Crystal, Symmetry, System, Theory, Remark, Result, lab value
Ti4MnPd3, P4/mmm, -, DFT (r2SCAN), -, B_0 165 GPa, -
RaAs8, P-1, (101) surface, DFT (r2SCAN), -, surface energy 0.42 J/m², -
BaGe₇N₁₀, #7, -, DFT-PBEsol, -, net magnetic moment μ 0.00 μB per atom, -
delafossite silver aluminum oxide, #166, -, a thermal average over PBEsol's bands (fitted to HSE06's), -, electron conductivity mass m*_c from the HSE06 band structure 0.538 m0, -
La4Bi2O9, P1, (110) surface, DFT (r2SCAN), -, surface energy 0.59 J/m², -
Ni₃Cu₂Se₈, #12, "gap: HSE06, wavelength: 193, period: 100, width: 30, height: 150", an index that was given by hand, with an index that was given by hand, WGP ER (λ = 193 nm) 20.1 dB; 193 nm transmittance as a wire-grid polarizer 27 %; film refractive index at 193 nm 1.64; film k at 193 nm 1.41, -
TbKO₂, #166, -, hybrid DFT (HSE06), -, E_form -2.81 eV per atom, -
Sc₃SeS₂, #71, compare: mixture, RPBE against the same mixture relaxed again, -, energy above the competing-phase mixture (RPBE) 55 meV/atom, -
Ga2GeO5, Pnnm, -, "r²SCAN, harmonic", -, "lowest zone-center optical phonon frequency from r2SCAN (imaginary modes shown as negative) 23 cm^-1; r2SCAN wavenumber of the highest optical mode at Γ excluding the non-analytical term 948 cm^-1; r2SCAN frequency of the softest cell-doubling mode (imaginary shown as negative) 48 cm^-1; largest-magnitude imaginary frequency in the r2SCAN phonon spectrum (shown as negative, 0 if none) 0 cm^-1; maximum phonon energy ħω_max (r²SCAN) 948 cm^-1; phonon DOS centroid (r2SCAN) 406 cm^-1", -
Er₂Na₂B₂TeO₁₀, #14, -, hybrid DFT (HSE06), 4f levels left out, calculated E_g^dir 5.10 eV, -
Cu₂Ag₂O₃, #141, -, DFT (r2SCAN), -, cell volume per atom 13.2 A^3/atom, volume = 13.22 Å³/atom (diffraction)
Fe₂La₂Se₅, #36, -, hybrid DFT (HSE06), -, calculated E_g^dir 1.30 eV, -
spiroffite-type Co₂Te₃O₈, -, -, Boltzmann equation in r²SCAN+U, without scattering by spins, "r2SCAN+U Boltzmann-transport phonon thermal conductivity anisotropy factor (highest/lowest direction) at T = 300 K 1.28; smallest principal value of the lattice thermal conductivity tensor at 300 K from the Boltzmann transport equation with r²SCAN+U 2.37 W/(m·K); isotropically averaged lattice contribution to the thermal conductivity at 300 K (DFT+U, r2SCAN functional) 2.62 W/(m·K)", -
thortveitite (scandium disilicate), -, "gap: HSE06, wavelength: 589, thickness: 500", "r²SCAN with independent particles and HSE06's gap, at 589 nm", -, refractive index at 589 nm (for photon energies below the direct gap) 1.78; birefringence Δn at 589 nm for a photon energy below the direct gap 0.062, -
TaMo8, I4/mmm, -, DFT (r2SCAN), -, E_form -0.06 eV per atom, -
Ba8Nb7O24, P3m1, -, DFT (r2SCAN), -, G-modulus 58 GPa, -
BaAgGa6, P4/mmm, -, DFT (r2SCAN), -, "line resistivity at 8 nm linewidth and 300 K (square cross-section, r2SCAN) 38.5 μΩ·cm", -
TiSe₅, #63, -, r²SCAN+D4, -, cell volume per atom 24.6 A^3/atom, -
ZnMnSnO4, P4122, -, r²SCAN+U, -, cell volume per atom 12.1 A^3/atom, -
VNa₂RbO₄, #11, -, r²SCAN+U, -, E_form -2.27 eV per atom, -
InSiS₃, #162, -, r²SCAN+rVV10, -, calculated density 3.64 g cm⁻³; energy above the lowest-energy combination of other phases -1 meV/atom; cohesion energy 4.06 eV per atom, -
Ca₃TeSe₂, #71, -, r²SCAN+rVV10, -, E_form -2.17 eV per atom, -
NiNb₂Si₂, #12, -, DFT (r2SCAN), -, cell volume per atom 14.2 A^3/atom, -
β-cristobalite silicon dioxide, #227, -, DFT (r2SCAN), -, G-modulus 57.7 GPa; tensile modulus 154 GPa, "SiO2 (amorphous): shear modulus = 30 GPa (quartz fiber), Young's modulus = 70 GPa (293 K)"
ZrSb, #63, -, vdW-DF3-opt2, -, cell volume per atom 23.4 A^3/atom, -
GdK₃I₆, #5, -, "r²SCAN+rVV10, with HSE06's ε∞", -, "maximum thickness-extensional electromechanical coupling k_t² 0.1 %; maximum energy harvesting figure of merit e31,f²/ε 0.0 GPa; max. thickness-shear k² 0.3 %", -
VTi₂O₅ (101̄), #15, -, r²SCAN+U, -, surface energy 1.30 J/m², -
Zn₂Ni₄Y₃ (102), #38, no spin, r²SCAN+rVV10, -, surface energy 1.50 J/m², -
CoLaSi₃, #107, -, DFT (r2SCAN), -, cell volume per atom 16.8 A^3/atom, -
Y4HgTe3, R-3m, -, "r²SCAN+rVV10, for the best-conducting or the mean polarisation", above a zero of ε1 at 2.25 eV that is too damped to count, energy of the first plasmon for the polarisation of highest conductivity or averaged over polarisations 15.46 eV, -
brannerite-type thorium titanate, -, -, r²SCAN+rVV10, -, B_0 164 GPa, -
BeCdGe₂N₄ (101), #82, -, DFT (r2SCAN), may be polar, surface energy 1.84 J/m², -